Calculated properties

hexagonal HgSnS2 (P63mc) was studied in rVV10 (remark: without LO-TO splitting), where its highest Γ-point phonon frequency equals 297 1/cm.

HgGa4P4S (R3m) was studied in DFT-PBEsol (remark: without LO-TO splitting), where its highest Γ-point phonon frequency equals 379 1/cm.

rhombohedral MoV2C2 (R-3m) (keeping the ZrV2C2 lattice) was studied in DFT-r2SCAN (remark: without LO-TO splitting), where its highest Γ-point phonon frequency equals 576 1/cm.

cubic KAg3ZrSe4 (P-43m) (-0.8% [110] uniaxial strain) was studied in PET-OMat-S (machine-learned potential) (remark: without LO-TO splitting), where its highest Γ-point phonon frequency equals 274 1/cm.

Within PET-OMAD-S (machine-learned potential), rhombohedral LuSc2Ga2N5 (R-3m) (remark: without LO-TO splitting) is found to have a highest Γ-point phonon frequency of 666 1/cm.

Within r2SCAN+D3(BJ)-ATM, rhombohedral ZnSiO3 (R3c) (remark: without LO-TO splitting) is found to have a highest Γ-point phonon frequency of 849 1/cm.

rhombohedral GaAl3SbAs3 (R3m) (-3.6% [1-100] uniaxial strain, lateral dimensions fixed) was studied in DFT-PBEsol (remark: without LO-TO splitting), where its highest Γ-point phonon frequency equals 373 1/cm.

tetragonal PbWO4 (I41/a) (keeping the CaWO4 lattice) was studied in DFT-r2SCAN (remark: without LO-TO splitting), where its highest Γ-point phonon frequency equals 943 1/cm. Experimentally, unstrained PbWO4 (scheelite, I41/a) has a highest zone-centre phonon of 905 cm⁻¹ (single crystal, Raman, Ag mode).

chalcostibite CuSbS2 (Pnma) (ε_biax = -2.4% in the (100) plane) was studied in DFT-r2SCAN (remark: without LO-TO splitting), where its highest Γ-point phonon frequency equals 356 1/cm. Measurements on CuSbS2 (orthorhombic chalcostibite, Pnma) find a highest zone-centre phonon of 332 cm⁻¹ (film, Raman spectroscopy).

orthorhombic MoPt2 (Immm) (ε_biax = -1.6% in the (100) plane) was studied in PET-OMat-S (machine-learned potential) (remark: without LO-TO splitting), where its highest Γ-point phonon frequency equals 189 1/cm.

cubic CrRh3 (Pm-3m) was studied in SevenNet-l3i5 (machine-learned potential) (remark: without LO-TO splitting), where its highest Γ-point phonon frequency equals 239 1/cm.

Within DFT-HSE06, tetragonal ZnIn2GeN4 (I-42m) (remark: without LO-TO splitting) is found to have a highest Γ-point phonon frequency of 717 1/cm.

Within DFT-r2SCAN, rhombohedral In2GaP3 (R3) (remark: without LO-TO splitting) is found to have a highest Γ-point phonon frequency of 357 1/cm.

Within PET-OMAD-S (machine-learned potential), rhombohedral TeO3 (R-3c) (pressurized to 6 GPa) (remark: without LO-TO splitting) is found to have a highest Γ-point phonon frequency of 762 1/cm.

Within optB86b-vdW, cubic HfAuCuZn (F-43m) (remark: without LO-TO splitting) is found to have a highest Γ-point phonon frequency of 151 1/cm.

orthorhombic Hf4AuZn (Cmmm) was studied in DFT-PBEsol (remark: without LO-TO splitting), where its highest Γ-point phonon frequency equals 163 1/cm.

tetragonal Na2CsNbO4 (I-42m) (biaxially strained by -3% in the (001) plane, cell otherwise fixed) was studied in DFT-r2SCAN (remark: without LO-TO splitting), where its highest Γ-point phonon frequency equals 825 1/cm.

Within DFT-PBEsol, orthorhombic FrRb3I4 (Cmmm) (keeping the FrK3I4 lattice) (remark: without LO-TO splitting) is found to have a highest Γ-point phonon frequency of 95 1/cm.

hexagonal Sn2PbSi (P-6m2) (keeping the Sn2GeSi lattice) was studied in SevenNet-l3i5 (machine-learned potential) (remark: without LO-TO splitting), where its highest Γ-point phonon frequency equals 415 1/cm.

Within DFT-PBEsol, orthorhombic Ni5AuSn2 (Amm2) (remark: without LO-TO splitting) is found to have a highest Γ-point phonon frequency of 243 1/cm.

Li2SiTeO6 (R3) was studied in DFT-PBEsol (remark: without LO-TO splitting), where its highest Γ-point phonon frequency equals 713 1/cm.

Within HSE12, hexagonal diamond Si (-0.5% [0001] uniaxial strain) (remark: without LO-TO splitting) is found to have a highest Γ-point phonon frequency of 534 1/cm. Experiment gives unstrained Si (4-layer polytype, P63/mmc) a highest zone-centre phonon of 516 cm⁻¹ (powder, Raman at room temperature).

orthorhombic Ta5Al (Cmmm) was studied in DFT-r2SCAN (remark: without LO-TO splitting), where its highest Γ-point phonon frequency equals 302 1/cm.

Within GFN1-xTB (tight binding), wurtzite BP (-1.6% [11-20] uniaxial strain) (remark: without LO-TO splitting) is found to have a highest Γ-point phonon frequency of 806 1/cm. In experiments on unstrained BP (zinc blende, F-43m), the highest zone-centre phonon is 794 cm⁻¹ (300 K, Raman scattering).